DFT results

defect chalcopyrite cadmium gallium selenide (space group I-4, #82)
functional: GGA-PBEsol
remark: without LO-TO splitting
highest-frequency Γ mode without LO–TO splitting: 253 1/cm
expt.: highest zone-centre phonon 257 cm⁻¹ (single crystal, room-temperature Raman)

Lu (space group P63/mmc), at 4 GPa
functional: PET-MAD-S 1.6 (machine-learned potential)
remark: without LO-TO splitting
highest-frequency Γ mode without LO–TO splitting: 122 1/cm

TaWSi (space group P3m1, #156)
functional: PET-MAD-S 1.6 (machine-learned potential)
remark: without LO-TO splitting
highest-frequency Γ mode without LO–TO splitting: 403 1/cm

TaSiC2 (space group P3m1, #156)
functional: PET-MAD-S 1.6 (machine-learned potential)
remark: without LO-TO splitting
highest-frequency Γ mode without LO–TO splitting: 836 1/cm

3R delafossite YCuO2
functional: GGA-PBEsol
remark: without LO-TO splitting
highest-frequency Γ mode without LO–TO splitting: 679 1/cm

chalcopyrite lithium gallium telluride
functional: GGA-PBEsol
remark: without LO-TO splitting
highest-frequency Γ mode without LO–TO splitting: 321 1/cm
expt.: highest zone-centre phonon 340 cm⁻¹ (Raman and infrared spectra)

Heusler HfPd2Al, at a pressure of 8 GPa
functional: PET-OMAD-S (machine-learned potential)
remark: without LO-TO splitting
highest-frequency Γ mode without LO–TO splitting: 263 1/cm

TiNbN2 (space group P-3m1, #164)
functional: GGA-PBEsol
remark: without LO-TO splitting
highest-frequency Γ mode without LO–TO splitting: 691 1/cm

WTaCuAl5 (space group P4/mmm, #123)
functional: EAM (force field)
remark: without LO-TO splitting
highest-frequency Γ mode without LO–TO splitting: 302 1/cm

rocksalt zirconium nitride, at a pressure of 10 GPa
functional: DFT-LDA
remark: without LO-TO splitting
highest-frequency Γ mode without LO–TO splitting: 547 1/cm

MgZn2-type BaMg2
functional: GGA-PBEsol
remark: without LO-TO splitting
highest-frequency Γ mode without LO–TO splitting: 227 1/cm

L10 NiCu
functional: PET-OMat-S (machine-learned potential)
remark: without LO-TO splitting
highest-frequency Γ mode without LO–TO splitting: 281 1/cm